DFT results

Q: What does PBE give for the (20-21) surface of AcSi₂ [P6/mmm, #191]?
A: The E_vac − EF is 3.59 eV.

Task: estimate the HSE06 level and multiphonon plus radiative capture, with detailed balance result for the As impurity in Al₂Ga₃₄N₃₆.
Answer: deep-level transient spectroscopy (DLTS) peak temperature 308 K

Task: estimate the r²SCAN+rVV10 result for Mg₂V₂O₇ [C2/m, #12].
Answer: V/N 11.9 Å³/atom
Experimentally, Mg2V2O7 (P-1) has a volume of 12.13 Å³/atom (diffraction).

Task: estimate the r²SCAN+rVV10 result for the (010) surface of CaGa [Cmcm, #63].
Answer: surface energy 0.62 J m⁻²

Q: What does VASP (PBEsol with hybrid band edges) give for Nb-doped MoSe₂ (10^18 cm⁻³) grown at 900 °C with an anion share of 0.65?
A: The decimal logarithm of the hole number density per cubic centimetre is 17.32, the acceptor depth is 0.147 eV, the log₁₀ solid solubility (cm⁻³) is 20.56 and the dopant supersaturation is -1.16 eV.

Q: What does VASP (PBEsol with hybrid band edges) give for Si, doped with 10^18 cm⁻³ Ga, grown at 700 °C with 10^−2.5 bar of hydrogen, annealed at 400 °C (remark: an upper limit)?
A: The base-10 logarithm of the compensating charge per cubic centimeter is 12.

Task: estimate the r²SCAN+rVV10 result for ZnInIO₆ [P321, #150].
Answer: V/N 11.6 Å³/atom

Task: estimate the RPBE result for the (21-30) surface of NiAs-type NiBi [P63/mmc].
Answer: DFT (RPBE) adsorption energy for H* -0.35 eV, DFT (RPBE) adsorption energy for O* 0.87 eV and RPBE adsorption energy difference E_ads(H) − E_ads(O) -1.21 eV

Task: estimate the HSE06 result for CuGa5Te8 [P-42m].
Answer: calculated lowest direct bandgap 1.00 eV

Task: estimate the r²SCAN+rVV10 result for La₂GeI₂ [R-3m, #166].
Answer: V/N 37.5 Å³/atom
In experiments on it, the volume is 37.51 Å³/atom (diffraction).

Q: What does r2SCAN give for RuIrP [Pnma, #62]?
A: The magnetic moment is 0.00 μB/atom.

Task: estimate the the study of a defect (r²SCAN, against HSE06's band edges) result for a thallium-on-lead substitution in Pb₂OF₂ [P4₂/nmc, #137].
Answer: energy of formation of the defect with the Fermi energy at the gap centre, in the growth limit that favours it 0.48 eV